Within MACE-MPA-0 (machine-learned potential), Al₂NiSr [R3̄m, no. 166] is found to have an elastic constant C44 of 21.56 GPa, a Poisson's ratio (Hill) of 0.268, a longitudinal wave speed cL in a polycrystal of 5.331 km/s, a vt (polycrystal) of 3.003 km/s and a ΘD (elastic) of 352.2 K.
Fe6Co2Pd3Ni [P4mm] was studied in MACE-MPA-0 (machine-learned potential), where its elastic constant C44 equals 105.0 GPa and its Poisson's ratio (Hill) equals 0.325.
WRb₂ClBr₅ [I4mm, no. 107] was studied in PET-MAD-S 1.6 (machine-learned potential), where its elastic constant C44 equals 10.61 GPa, its Poisson's ratio (Hill) equals 0.284, its longitudinal wave speed cL in a polycrystal equals 2.235 km/s, its vt (polycrystal) equals 1.228 km/s and its ΘD (elastic) equals 129.5 K.
LaMg₈Sb₆ [R3̄, no. 148] was studied in PET-OMat-S (machine-learned potential), where its elastic constant C44 equals 22.30 GPa, its Poisson's ratio (Hill) equals 0.304, its longitudinal wave speed cL in a polycrystal equals 3.914 km/s, its vt (polycrystal) equals 2.078 km/s and its ΘD (elastic) equals 228.1 K.
Ni₂CoMgN [P4/mmm, no. 123] was studied in SevenNet-0 (machine-learned potential), where its elastic constant C44 equals 23.55 GPa, its Poisson's ratio (Hill) equals 0.398, its longitudinal wave speed cL in a polycrystal equals 4.980 km/s, its vt (polycrystal) equals 2.049 km/s and its ΘD (elastic) equals 310.4 K.
Within PET-MAD-S 1.6 (machine-learned potential), Pd3Ga [P63/mmc] is found to have an elastic constant C44 of 4.03 GPa and a Poisson's ratio (Hill) of 0.447.
Within SevenNet-l3i5 (machine-learned potential), AlFe₅Ti₄ [P4/mmm, no. 123] is found to have an elastic constant C44 of 57.58 GPa, a Poisson's ratio (Hill) of 0.344, a longitudinal wave speed cL in a polycrystal of 6.903 km/s, a vt (polycrystal) of 3.365 km/s and a ΘD (elastic) of 483.1 K.
CuIn4AlSe8 [P-42m] was studied in PET-MAD-S 1.6 (machine-learned potential), where its elastic constant C44 equals 26.81 GPa and its Poisson's ratio (Hill) equals 0.261.
Within MACE-MPA-0 (machine-learned potential), NbTa₄Ti₃C₄ [P3m1, no. 156] is found to have an elastic constant C44 of 37.30 GPa and a Poisson's ratio (Hill) of 0.345.
Within PET-OMat-S (machine-learned potential), AuLaN [P4/nmm, no. 129] is found to have an elastic constant C44 of 37.49 GPa, a Poisson's ratio (Hill) of 0.312, a longitudinal wave speed cL in a polycrystal of 3.964 km/s, a vt (polycrystal) of 2.070 km/s and a ΘD (elastic) of 260.2 K.
RhPd2Cu5 [I4/mmm] was studied in PET-MAD-S 1.6 (machine-learned potential), where its elastic constant C44 equals 100.0 GPa, its Poisson's ratio (Hill) equals 0.367, its longitudinal wave speed cL in a polycrystal equals 4.630 km/s, its vt (polycrystal) equals 2.125 km/s and its ΘD (elastic) equals 305.3 K.
Within PET-MAD-S 1.6 (machine-learned potential), Zn7Al [I4/mmm] is found to have an elastic constant C44 of 3.40 GPa and a Poisson's ratio (Hill) of 0.414.
Cu₃RuY₄ [P4/mmm, no. 123] was studied in PET-OMat-S (machine-learned potential), where its elastic constant C44 equals 35.55 GPa, its Poisson's ratio (Hill) equals 0.304, its longitudinal wave speed cL in a polycrystal equals 4.383 km/s, its vt (polycrystal) equals 2.324 km/s and its ΘD (elastic) equals 281.9 K.
Sc4RhAu2Ag [R-3m] was studied in SevenNet-0 (machine-learned potential), where its elastic constant C44 equals 9.79 GPa, its Poisson's ratio (Hill) equals 0.442, its longitudinal wave speed cL in a polycrystal equals 3.596 km/s, its vt (polycrystal) equals 1.158 km/s and its ΘD (elastic) equals 146.3 K.
Within PET-OMAD-S (machine-learned potential), ZnAgY₄ [P4/mmm, no. 123] is found to have an elastic constant C44 of 40.96 GPa, a Poisson's ratio (Hill) of 0.271, a longitudinal wave speed cL in a polycrystal of 3.947 km/s, a vt (polycrystal) of 2.213 km/s and a ΘD (elastic) of 249.1 K.
Within EAM (force field), ordered Ta₂W₀.₅Mo₀.₅ [P4/mmm, no. 123] is found to have an elastic constant C44 of 99.44 GPa, a Poisson's ratio (Hill) of 0.327, a longitudinal wave speed cL in a polycrystal of 4.490 km/s, a vt (polycrystal) of 2.276 km/s and a ΘD (elastic) of 294.6 K.
Within MACE-MPA-0 (machine-learned potential), Au₂PdLa₃Mg₃ [P6̄2m, no. 189] is found to have an elastic constant C44 of 32.80 GPa, a Poisson's ratio (Hill) of 0.340, a longitudinal wave speed cL in a polycrystal of 3.477 km/s, a vt (polycrystal) of 1.713 km/s and a ΘD (elastic) of 195.0 K.
Within PET-OMat-S (machine-learned potential), Au₃La [P6₃/mmc, no. 194] is found to have an elastic constant C44 of 34.30 GPa, a Poisson's ratio (Hill) of 0.386, a longitudinal wave speed cL in a polycrystal of 2.876 km/s, a vt (polycrystal) of 1.239 km/s and a ΘD (elastic) of 146.3 K.
Within EAM (force field), Ag₇Cu₂ [P3̄1m, no. 162] is found to have an elastic constant C44 of 31.36 GPa, a Poisson's ratio (Hill) of 0.359, a longitudinal wave speed cL in a polycrystal of 4.013 km/s, a vt (polycrystal) of 1.879 km/s and a ΘD (elastic) of 249.2 K.
Within AM05, PdRb₂H₄ [I4/mmm, no. 139] is found to have an elastic constant C44 of 5.60 GPa, a Poisson's ratio (Hill) of 0.285, a longitudinal wave speed cL in a polycrystal of 2.608 km/s, a vt (polycrystal) of 1.429 km/s and a ΘD (elastic) of 170.4 K.
Within PET-OMat-S (machine-learned potential), Pd₅Fe₄ [I4/mmm, no. 139] (remark: doubtful: the cell is unstable against strain in DFT) is found to have an elastic constant C44 of 72.58 GPa, a Poisson's ratio (Hill) of 0.345, a longitudinal wave speed cL in a polycrystal of 4.723 km/s, a vt (polycrystal) of 2.299 km/s and a ΘD (elastic) of 318.7 K.
Measurements on Pb3AgLa5 (P63/mcm) find a Debye temperature of 142 K (from the low-temperature heat capacity, on a single crystal). Pb₃AgLa₅ [P6₃/mcm, no. 193] was studied in SevenNet-0 (machine-learned potential), where its elastic constant C44 equals 8.57 GPa, its Poisson's ratio (Hill) equals 0.404, its longitudinal wave speed cL in a polycrystal equals 2.639 km/s, its vt (polycrystal) equals 1.058 km/s and its ΘD (elastic) equals 111.7 K.
Within PET-OMAD-S (machine-learned potential), Mg3Sc3CuGe2 [P-62m] is found to have an elastic constant C44 of 69.05 GPa, a Poisson's ratio (Hill) of 0.213, a longitudinal wave speed cL in a polycrystal of 5.871 km/s, a vt (polycrystal) of 3.547 km/s and a ΘD (elastic) of 440.8 K.
Experiment gives Ti5CN4 (alloy, Fm-3m) a Poisson's ratio of 0.212 (298 K, sound velocity). Ti₅CN₄ [I4/mmm, no. 139] was studied in PET-MAD-S 1.6 (machine-learned potential), where its elastic constant C44 equals 133.1 GPa, its Poisson's ratio (Hill) equals 0.234, its longitudinal wave speed cL in a polycrystal equals 9.390 km/s, its vt (polycrystal) equals 5.535 km/s and its ΘD (elastic) equals 856.6 K.
Within EAM (force field), Cu₂Ta₃ [I4/mmm, no. 139] is found to have an elastic constant C44 of 66.96 GPa and a Poisson's ratio (Hill) of 0.349.
BeSiSb₂ [I4̄2d, no. 122] was studied in SevenNet-l3i5+D3(BJ) (machine-learned potential), where its elastic constant C44 equals 39.20 GPa, its Poisson's ratio (Hill) equals 0.336, its longitudinal wave speed cL in a polycrystal equals 4.888 km/s, its vt (polycrystal) equals 2.428 km/s and its ΘD (elastic) equals 281.9 K.
Within DFT-r2SCAN, ordered Na₀.₇₅Li₀.₂₅BC [P6̄m2, no. 187] is found to have an elastic constant C44 of 46.35 GPa and a Poisson's ratio (Hill) of 0.187.
Cu₄Ge [P4/nbm, no. 125] was studied in PET-OMAD-S (machine-learned potential) (remark: doubtful: it relaxed to a cell whose proportions differ from the given one's by over 8%), where its elastic constant C44 equals 1.13 GPa and its Poisson's ratio (Hill) equals 0.446.
Within MACE-MPA-0 (machine-learned potential), Ni₂PtRu [I4̄m2, no. 119] is found to have an elastic constant C44 of 137.2 GPa, a Poisson's ratio (Hill) of 0.313, a longitudinal wave speed cL in a polycrystal of 5.507 km/s, a vt (polycrystal) of 2.871 km/s and a ΘD (elastic) of 406.6 K.
ZnRhSc₂ [Fm3̄m, no. 225] was studied in DFT-PBEsol, where its elastic constant C44 equals 46.58 GPa, its Poisson's ratio (Hill) equals 0.345, its longitudinal wave speed cL in a polycrystal equals 5.171 km/s, its vt (polycrystal) equals 2.512 km/s and its ΘD (elastic) equals 326.7 K.
Within Stillinger-Weber (force field), ordered Cd₀.₈Zn₀.₂Se₀.₄Te₀.₆ [R3m, no. 160] is found to have an elastic constant C44 of 22.39 GPa, a Poisson's ratio (Hill) of 0.289, a longitudinal wave speed cL in a polycrystal of 3.753 km/s, a vt (polycrystal) of 2.044 km/s and a ΘD (elastic) of 217.8 K.
Zn₃Ir₂NiLa₃ [P6̄2m, no. 189] was studied in PET-OMat-S (machine-learned potential), where its elastic constant C44 equals 37.91 GPa, its largest normal-mode wavenumber at the simulation cell's Brillouin-zone center equals 166.1 cm⁻¹, its energy relative to the composition-weighted average of LaIrZn and LaNiZn in their P6̄2m forms equals -22.58 meV per atom, its Poisson's ratio (Hill) equals 0.350, its longitudinal wave speed cL in a polycrystal equals 3.623 km/s and its vt (polycrystal) equals 1.741 km/s.